First-principles data

Crystal & Space group & Case & Functional & Remark & Result & measured \\
\hline
Ta6V3Co3C2 & Imm2, no. 44 & - & DFT (PBE) & - & largest on-site spin moment 0.180 μ_B & - \\
GeTe3S & Cm, no. 8 & - & r2SCAN meta-GGA & - & electronic density of states near the Fermi level (within about 0.2 eV) 0.266 states/eV per atom & - \\
WSiC2 & I-42d, no. 122 & +1% isotropic strain within the (001) plane & DFT (PBEsol) & - & lattice constant a 4.670 angstrom; cell length c 8.554 angstrom; crystallographic density Dx 8.401 g/cc; mean NN distance 1.933 angstrom; minimum first-shell distance around Si 1.896 angstrom; longest Si–neighbour distance in the first coordination sphere 1.896 angstrom & - \\
VHfTaS6 & P3m1 & +2% uniaxial strain along [1-100] & PW91 & - & electronic density of states near the Fermi level (within about 0.2 eV) 0.360 states/eV per atom; DOS spin polarization near EF 41.79 %; largest on-site spin moment 1.104 μ_B & - \\
ScTaC2 & P63/mmc, no. 194 & - & PET-MAD-S 1.6 (machine-learned potential) & - & elastic stiffness constant C44 104.6 GPa & - \\
Fe3Rh & Fm-3m, no. 225 & - & r2SCAN+rVV10 & doubtful: it includes the strain energy of another functional's geometry & heat of formation -0.1 eV atom⁻¹ & - \\
ordered In0.5Ga0.5N & R3m, no. 160 & ε = +1% along [0001], all other strain components zero & HSE06@PBE & - & theoretical band gap 1.1 eV & In0.5Ga0.5N (alloy, wurtzite, P63mc): band gap = 1.75 eV (film, 295 K, optical absorption) \\
ordered Sc0.5Al0.5N & P4/mmm, no. 123 & +3% biaxial strain parallel to (100), zero out-of-plane strain & DFT (PBE) & - & CBM effective mass 0.26 m_e & - \\
Cu2WS4 & - & isolated sheet, in-plane uniaxial ε = +1%, ⊥ shortest lattice translation & DFT (PBEsol) & without LO-TO splitting & highest phonon wavenumber at q = 0 (without LO–TO splitting) 452 cm-1 & - \\
Na2YAuCl6 & Fm-3m, no. 225 & 4 GPa & HSE06 hybrid DFT & - & theoretical band gap 3.0 eV & - \\
InBN2 & R-3m, no. 166 & - & PET-OMat-S (machine-learned potential) & without LO-TO splitting & highest phonon wavenumber at q = 0 (without LO–TO splitting) 623 cm-1 & - \\
BP & P63/mmc, no. 194 & under uniaxial strain of -1% in the [1-100] direction & rev-vdW-DF2 & - & lattice constant a 3.188 angstrom; cell length c 7.099 angstrom; crystallographic density Dx 2.206 g/cc; mean NN distance 1.841 angstrom; minimum first-shell distance around P 1.841 angstrom; longest P–neighbour distance in the first coordination sphere 1.849 angstrom & unstrained BP (sphalerite, F-43m): density = 2.9 g/cm³ (low-temperature form) \\
LuNi2 Laves phase & Fd-3m, no. 227 & under uniaxial strain of +1.6% in the [001] direction & PW91 & - & theoretical band gap 0.0 eV & - \\
Sr2CrN3 & P-1 & at 12 GPa & DFT (PBEsol) & - & CBM effective mass 1.05 m_e & - \\
ZnO & - & ε = +1.5% along [11-20], all other strain components zero & DFT (PBEsol) & - & ΔE vs. the undeformed cell 1.635 meV/atom; stress along the uniaxial loading direction (positive for tension) 2.989 GPa & - \\
rutile ZnF2 & - & ε = +1.6% along [100], all other strain components zero & DFT (PBEsol) & - & ΔE vs. the undeformed cell 0.682 meV/atom; stress along the uniaxial loading direction (positive for tension) 1.971 GPa & - \\
InCuSn2 & P-6m2 & - & PET-OMat-S (machine-learned potential) & - & lowest zone-centre optic mode frequency (negative when imaginary) 43.70 cm-1 & - \\
HfSiSe & P4/nmm & - & r2SCAN meta-GGA & doubtful & Hill shear modulus 72.38 GPa; VRH-averaged elastic modulus E 178.4 GPa; elastic stiffness constant C11 240.4 GPa; elastic stiffness constant C12 76.45 GPa; elastic stiffness constant C13 85.69 GPa; elastic stiffness constant C33 106.1 GPa & - \\
MgZnO2 & P-4m2 & - & PET-MAD-S 1.6+D3(BJ) (machine-learned potential) & without LO-TO splitting & highest phonon wavenumber at q = 0 (without LO–TO splitting) 556 cm-1 & - \\
ordered Zr0.5Ti0.5N & P4/mmm, no. 123 & 6 GPa & r2SCAN meta-GGA & - & volume per atom 11 Å³/atom & - \\
Mg2AuGe & F-43m, no. 216 & - & AM05 & - & electronic density of states near the Fermi level (within about 0.2 eV) 0.506 states/eV per atom; mean carrier speed at the Fermi energy 8.108 10⁵ m/s & - \\
Li2CdPb & Fm-3m, no. 225 & - & DFT-LDA & - & lowest zone-centre optic mode frequency (negative when imaginary) 85.29 cm-1 & - \\
pyrochlore In2Ge2O7 & - & -2% isotropic strain within the (001) plane & r2SCAN meta-GGA & - & volume per atom 10 Å³/atom & unstrained In2Ge2O7 (C2/m): volume = 12.73 Å³/atom (300 K, diffraction) \\
SrIn2Ag & P4/mmm, no. 123 & - & PBE+D4 & doubtful: it includes the strain energy of another functional's geometry & heat of formation -0.2 eV atom⁻¹ & - \\